Calculated properties

## As1 O8 P1 Sb2 in C2
r²SCAN results
remark: doubtful: it includes the strain energy of another functional's geometry
E_form: -1.68 eV/atom

## Cr1 N2 Nb1 in P-6m2, fixed NbVN2 cell
PBE results
average nearest-neighbor distance: 2.128 Å
mean distance between the chromium site and the 6 closest atoms: 2.098 Å

## Hf2 N4 Si1 in Cc
AM05 results
conduction-band effective mass: 1.43 m0

## Cs2AgPBr6 in P4/mmm, on the lattice of Cs2AuPBr6
r²SCAN results
average nearest-neighbor distance: 2.840 Å
mean distance between the silver site and the 4 closest atoms: 2.640 Å

## Ge2 O6 Ta1 Y1 in P4/mmm
MACE-MPA-0 (machine-learned potential) results
E_form: -1.97 eV/atom

## HfNbTiN3 in P3m1
SCAN results
calculated energy gap: 0.00 eV

## gamma-MoNi3
PBEsol results
volume: 11.4 Å3/atom
experiment: volume 11.90 Å³/atom (diffraction)

## Cd2 S2 Se1 Zn1 in P3m1, +1.2% uniaxial deformation along [11-20]
r²SCAN results
calculated energy gap: 1.44 eV

## Ga4Se3S in P3m1, -1.2% biaxial strain in the (0001) plane
PBE0@PBE results
calculated energy gap: 2.63 eV

## Mn2Ir3Au3 in P-4m2
MACE-MPA-0 (machine-learned potential) results
remark: without LO-TO splitting
highest-frequency Γ mode without LO–TO splitting: 209 cm^-1

## Li2 Nb1 O6 Ta1 in R-3
PBEsol results
conduction-band effective mass: 0.61 m0

## O5 Sn1 W1 in Pmma
PBE results
remark: doubtful: it includes the strain energy of another functional's geometry
E_form: -1.67 eV/atom

## SrGd2Ag8Ga3 in C2/m
PBE+U results
volume: 21.3 Å3/atom

## B1 N2 Sb1 in P-6m2
LDA results
remark: without LO-TO splitting
highest-frequency Γ mode without LO–TO splitting: 838 cm^-1

## As1 Nb3 P2 in Cm, Cm-type order, 42% pairs of dissimilar atoms
PBEsol results
a: 11.88 Å
unit-cell edge length b: 3.356 Å
unit-cell parameter c: 10.09 Å
volumetric mass density: 7.162 g/cm^3
average nearest-neighbor distance: 2.529 Å
β (conventional cell): 106.5 deg

## Cd1 F6 Li2 Zn1 in R3, +0.8% uniaxial deformation along [11-20]
PBEsol results
unit-cell parameter c: 14.05 Å
volumetric mass density: 4.556 g/cm^3
average nearest-neighbor distance: 1.975 Å
shortest Zn–X distance (X in the first shell): 2.007 Å
longest Zn bond length in the first coordination shell: 2.093 Å
average lateral strain: -0.243 %

## Ga4 Pb1 Sn3 in I-42m
MACE-MPA-0 (machine-learned potential) results
volume: 24.6 Å3/atom

## high quartz (silicon(IV) oxide), (10-10) biaxial strain, ε = -1.5%
Vashishta (force field) results
lowest zone-center optical phonon frequency (negative if imaginary): -112.7 cm^-1

## TiSi in Cmmm
PET-MAD-S 1.6 (machine-learned potential) results
volume: 14.5 Å3/atom

## C2 Li1 O6 Ti1 in R32
LDA results
density of states within about 0.2 eV of the Fermi energy: 0.329 states/eV per atom
spin polarisation near the Fermi level: 99.95 %
maximum spin magnetic moment on a single atom: 0.845 μ_B

## Pt4 Sc1 Zr1 in F-43m
PBEsol results
volume: 17.1 Å3/atom

## FeCo3Ni in Cm, -1.5% biaxial strain in the (001) plane
EAM (force field) results
volume: 11.0 Å3/atom

## gallium(III) antimonide-I
LDA results
remark: doubtful: so small a gap may close between the k-points
calculated energy gap: 0.04 eV
experiment: band gap 0.72 eV (sphalerite)

## N3 Ta1 V1 W1 in Amm2, +2.4% uniaxial deformation along [001]
TPSS results
density of states within about 0.2 eV of the Fermi energy: 0.444 states/eV per atom

## Ga6 S3 Se2 Te1, 2D form, +0.8% uniaxial strain along the shortest lattice vector
PBEsol results
calculated min. direct gap: 1.817 eV

## Ag1 Br6 K2 Sb1 in Fm-3m, at 1 GPa
HSE06@PBE results
calculated energy gap: 1.45 eV

## Bi1 Br12 Cs4 Nb1 in R-3m
PET-OMat-S (machine-learned potential) results
volume: 41.9 Å3/atom

## Au1 Br4 Ga1 in Cmmm
LDA results
remark: without LO-TO splitting
highest-frequency Γ mode without LO–TO splitting: 206 cm^-1

## Ge1 Si1 Sn2 in P3m1
PET-OMAD-S (machine-learned potential) results
E_form: 0.09 eV/atom

## 6H-cadmium diiodide in P-3m1, (0001) biaxial strain, ε = -3%
PBE+D3(BJ) results
E_strain: 11.01 meV atom⁻¹
mean in-plane stress σ∥ (positive = tensile): -1.723 GPa

## MnFe2Pt2Ni7 in Pmmm, -1% uniaxial strain along [001]
PET-OMat-S (machine-learned potential) results
volume: 12.0 Å3/atom

## Ba2SI2 in Ibam, +3% uniaxial strain along [010], other dimensions held
PET-MAD-S 1.6 (machine-learned potential) results
E_strain: 4.536 meV atom⁻¹
uniaxial stress (tension positive): 1.040 GPa